With PBEsol+D3, we obtain for ordered Sn0.5Ge0.25Si0.25O2 in I-4, tetragonal (-0.75% equibiaxial strain in (100)) (remark: doubtful) a hole conductivity effective mass (directional harmonic mean) of 7.620 m₀. With LAK, we obtain for ordered Sn0.25Si0.25Ge0.5 in R3m, rhombohedral (+3% equibiaxial strain in (0001)) a near-Fermi-level density of states (DOS, window half-width ≈ 0.2 eV) of 0.033 states/eV per atom. With DFT-PBEsol, we obtain for rock-salt YSe in Fm-3m (at 1.5 GPa) a volume of 23 A^3/atom. Experimentally, YSe (Fm-3m) at ambient pressure has a volume of 23.19 Å³/atom (diffraction). Calculations on wurtzite boron nitride (-2.25% equibiaxial strain in (0001)) with DFT-PBE yield a unit-cell edge length a of 2.496 Å, a c lattice constant of 4.233 Å, a mass per unit volume of 3.609 g/cm³, an average nearest-neighbor distance of 1.537 Å, a shortest B–X distance (X in the first shell) of 1.537 Å and a longest B bond length in the first coordination shell of 1.582 Å. When unstrained BN (wurtzite (B4), P63mc) is measured, a = 2.55, c = 4.215 Å (X-ray powder diffraction). When unstrained BN (wurtzite, P63mc) is measured, the density is 3.48 g/cm³ (300 K). Calculations on ordered In0.5Sc0.5N in P3m1, trigonal (uniaxial strain ∥ [1-100]: +2%) with rev-vdW-DF2 yield a volume of 15 A^3/atom. With DFT (r2SCAN), we obtain for Ta2WMoSi8 in Cmm2 (-3% biaxial strain in the (100) plane) a near-Fermi-level density of states (DOS, window half-width ≈ 0.4 eV) of 0.213 states/eV per atom. With LAK, we obtain for MgSc2O4 in I4/mmm, tetragonal an electron effective mass m* of 0.84 m₀. With DFT (LDA), we obtain for In2AlB3As6 in P-6, hexagonal (remark: doubtful) a near-Fermi-level density of states (DOS, window half-width ≈ 0.4 eV) of 0.124 states/eV per atom. With PBE+D3(BJ), we obtain for Sr2PbSnF8 in P4mm, tetragonal (at the lattice parameters of Ba2PbSnF8) a calculated direct gap Eg,dir of 3.597 eV. Calculations on CoAl2 in Cmmm, orthorhombic (at 15 GPa) with SevenNet-0 (machine-learned potential) yield a volume of 12 A^3/atom. Calculations on InAl2NP2 in P3m1, trigonal with DFT-PBE yield a formation energy of -0.3 eV per atom. With DFT-PBEsol, we obtain for HfVN2 in P4/mmm, tetragonal (ferromagnetic) (remark: doubtful) a largest single-site spin moment (m_max) of 0.830 μB. With DFT (r2SCAN), we obtain for CdZn5S6 in P3m1, trigonal (at 1 GPa) an electron effective mass m* of 0.20 m₀. Calculations on iron digermanide in P4/mmm, tetragonal with DFT-PBE yield a mass per unit volume of 7.549 g/cm³, an average nearest-neighbor distance of 2.492 Å, a unit-cell edge length a of 2.858 Å, a c lattice constant of 5.417 Å and an average nearest-neighbor distance at the 5-coordinate Ge site of 2.494 Å. Experimentally, FeGe2 (tetragonal, I4/mcm) has a density of 7.7 g/cm³. Calculations on Be3MnAu3Hg in R3, rhombohedral (+3% equibiaxial strain in (0001)) with DFT-PBEsol yield a near-Fermi-level density of states (DOS, window half-width ≈ 0.4 eV) of 0.368 states/eV per atom, a largest single-site spin moment (m_max) of 3.719 μB and an average in-plane normal stress (+ tensile, − compressive) of 5.225 GPa. With DFT (LDA), we obtain for WC-type molybdenum mononitride in P-6m2, hexagonal (uniaxial strain ∥ [1-100]: -1%) a near-Fermi-level density of states (DOS, window half-width ≈ 0.2 eV) of 0.521 states/eV per atom, an avg. Fermi velocity vF of 6.526 10⁵ m/s, an E(ε) − E(0) of 1.755 meV atom⁻¹ and a uniaxial stress (+ tensile, − compressive) of -5.924 GPa. With DFT-PBE, we obtain for ScGaAl2O6 in R3, rhombohedral a formation energy of -2.8 eV per atom. Calculations on FeCoB in Fmmm, orthorhombic (+1.6% equibiaxial strain in (100)) with DFT-PBEsol yield a unit-cell edge length a of 4.072 Å, a unit cell dimension b of 7.051 Å, a c lattice constant of 7.250 Å, a mass per unit volume of 8.015 g/cm³, an average nearest-neighbor distance of 2.110 Å and a shortest Co–X distance (X in the first shell) of 2.131 Å. Calculations on ordered GaP0.375As0.625 in P2, monoclinic (uniaxial strain ∥ [100]: -1.5%) with DFT (r2SCAN) yield a longest P bond length in the first coordination shell of 2.381 Å and a ⟨ε⊥⟩ of 0.330 %. With HSE06@PBE, we obtain for GeBi3SbS7 in P3m1 a calculated direct gap Eg,dir of 0.984 eV. With rev-vdW-DF2, we obtain for nickel selenide in P4/nmm, tetragonal a near-Fermi-level density of states (DOS, window half-width ≈ 0.2 eV) of 1.155 states/eV per atom and an avg. Fermi velocity vF of 2.953 10⁵ m/s. With SevenNet-l3i5 (machine-learned potential), we obtain for In2CTe in R3m, rhombohedral (uniaxial strain ∥ [0001]: +0.75%) a volume of 25 A^3/atom. With DFT (LDA), we obtain for half-Heusler TaFeSb ((001)-plane biaxial strain: +1%, cell clamped out of plane) a calculated direct gap Eg,dir of 1.463 eV. With SevenNet-l3i5 (machine-learned potential), we obtain for C14 Fe2W a formation energy of -0.1 eV per atom. Calculations on GePb3C3Sn in Pm, monoclinic (-1% equibiaxial strain in (100)) with DFT-PBE yield a near-Fermi-level density of states (DOS, window half-width ≈ 0.2 eV) of 0.202 states/eV per atom, an E(ε) − E(0) of 1.969 meV atom⁻¹ and an average in-plane normal stress (+ tensile, − compressive) of -1.439 GPa. With DFT-PBEsol, we obtain for ordered Mg0.2Zn0.8S in R3m, rhombohedral ((0001)-plane biaxial strain: +3%, cell clamped out of plane) an average nearest-neighbor distance of 2.362 Å, a shortest S–X distance (X in the first shell) of 2.347 Å and a longest S bond length in the first coordination shell of 2.487 Å. With DFT-PBE, we obtain for HfTa3C4 in Pm-3m, cubic (at the lattice parameters of Ta3NbC4) a bulk modulus B0 of 334 GPa. Calculations on ordered W0.5Mo0.5S0.75Se1.25 in P3m1, trigonal (at 8 GPa) with HSE06@PBE yield a calculated band gap of 0.7 eV. With r2SCAN+SOC, we obtain for carbon in Fd-3m, cubic a volume of 6 A^3/atom. Experiment gives it a volume of 5.67 Å³/atom (303 K, diffraction). Calculations on CdI2-type iron(II) iodide (-4.5% equibiaxial strain in (0001)) with DFT-PBEsol yield a net magnetization of 0.0 μB/atom. With MACE-MPA-0+D3(BJ) (machine-learned potential), we obtain for SnZnO2 in P21/m, monoclinic a lowest zone-center optical phonon frequency (negative if imaginary) of 61.65 1/cm. Calculations on HfTa4W2C7 in R3m (-0.75% biaxial strain in the (0001) plane) with DFT (r2SCAN) yield a unit-cell edge length a of 3.130 Å, a c lattice constant of 54.37 Å, a mass per unit volume of 14.62 g/cm³, an average nearest-neighbor distance of 2.212 Å, a shortest Hf–X distance (X in the first shell) of 2.271 Å and a longest Hf bond length in the first coordination shell of 2.272 Å.